Simulation summary

BaSrF4 (space group R-3m) / PBE / unit-cell parameter a 4.297 Å / c-axis length 20.98 Å / D_calc 4.469 g/cc / mean nearest-neighbour distance 2.570 Å
SnSi4Ge5 (space group R3m, No. 160), -1% isotropic strain within the (10-10) plane / GFN1-xTB (tight binding) / V/N 24 A^3/atom
Y4O3S3 (space group P2/m, No. 10) / PBEsol / average electron effective mass 0.33 m₀
CdZnTe2 (space group P-4m2, No. 115), uniaxial strain ∥ [001]: +1.6%, transverse dimensions constant / PBE / lowest ω_opt(Γ) (< 0 if imaginary) 47.35 cm⁻¹
MoReSe4, isolated sheet, biaxially strained in plane by +1% / PBEsol / density of states N(E) averaged over approximately EF ± 0.2 eV 0.457 states/eV per atom / strain-induced change in total energy 2.115 meV per atom / average in-plane stress σ2D (+ tensile, − compressive) 1.098 N/m
GaAl2N3 (space group Pmmn, No. 59) / PBEsol / V/N 9 A^3/atom
TaNbMo2P4 (space group P3m1, No. 156), under +1.8% shear between [1-100] and [0001] / PBE / mean nearest-neighbour distance 2.475 Å / shortest Mo nearest-neighbour distance 2.442 Å / maximum first-shell Mo–neighbour separation r_max 2.500 Å
Mg3Zn2O5 (space group R-3m, No. 166), uniaxially strained by -3% along [0001] / PBEsol / unit-cell parameter a 3.022 Å / c-axis length 35.44 Å / D_calc 5.043 g/cc / mean nearest-neighbour distance 2.099 Å / shortest Mg nearest-neighbour distance 2.090 Å / maximum first-shell Mg–neighbour separation r_max 2.107 Å
Li2SnWO6 (space group R3, No. 146) / PET-OMat-S+D3(BJ) (machine-learned potential) / shear modulus (VRH average) 83.95 GPa / E_VRH 208.6 GPa / second-order elastic constant C11 239.7 GPa / second-order elastic constant C12 55.89 GPa / second-order elastic constant C13 94.32 GPa / second-order elastic constant C33 250.0 GPa
HfNb2C3 (space group C2/m) / PBE / V/N 12 A^3/atom
AlBN2 (space group Amm2), at 2 GPa / r2SCAN+rVV10 / calculated energy band gap 2.8 eV
Ge7Si (space group Amm2, No. 38), under +2.25% shear between [001] and [100] / Tersoff (force field) (remark: without LO-TO splitting) / top zone-centre optical mode 422 cm⁻¹
2H-CuInO2, uniaxially strained by +3% along [0001] / PBE (remark: without LO-TO splitting) / top zone-centre optical mode 628 cm⁻¹; vs measured: unstrained CuInO2 (3-layer polytype, R-3m): highest zone-centre phonon 678 cm⁻¹ (powder, Raman)
TaNb3As2P2 (space group Cm, No. 8), uniaxially strained by -0.8% along [010] / PBE / V/N 17 A^3/atom
InGaSTe (space group Pm, No. 6), +0.8% isotropic strain within the (001) plane / PBE / unit-cell parameter a 6.159 Å / b-axis lattice constant 4.126 Å / c-axis length 9.863 Å / D_calc 4.562 g/cc / mean nearest-neighbour distance 2.554 Å / shortest Ga nearest-neighbour distance 2.387 Å
CoFe (space group P21/m) / PBE / unit-cell parameter a 2.464 Å / b-axis lattice constant 4.004 Å / c-axis length 4.697 Å / D_calc 8.367 g/cc / mean nearest-neighbour distance 2.428 Å; vs measured: CoFe (phase not stated): density 8.3 g/cm³ (Permendur, nominal 50% Co)
MgCdSSe (space group Pmm2, No. 25), uniaxial strain ∥ [010]: +1%, transverse dimensions constant / HSE06@PBE / calculated minimum direct band gap 2.506 eV
Zr2CN (space group R-3m, No. 166) / MS2 / V/N 12 A^3/atom
Ag4Mn2O5 (space group Fddd) / r2SCAN / maximum atom-resolved spin moment 3.650 μ_B
KLaSn2Te6 (space group P4/mmm) / r2SCAN / calculated energy band gap 0.0 eV
NbMoS4 (space group P-6m2, No. 187), uniaxially strained by -1% along [1-100] / PBE+D3(BJ) / density of states N(E) averaged over approximately EF ± 0.2 eV 0.425 states/eV per atom
YSiGeNbS8 (space group I-4m2, No. 119), -1% isotropic strain within the (001) plane / HSE06@PBE / calculated energy band gap 1.7 eV
ZrTiO4 (space group P21, No. 4) / TPSS (remark: doubtful) / average electron effective mass 2.11 m₀
HfSnS3Se (space group P3m1, No. 156) / PBE+D3(BJ) / V/N 23 A^3/atom